First-principles data

HISS predicts that IrGe (Pnma, no. 62) has an average volume per atom of 15.1 Å³/atom. Experiment gives it a volume of 15.37 Å³/atom (diffraction).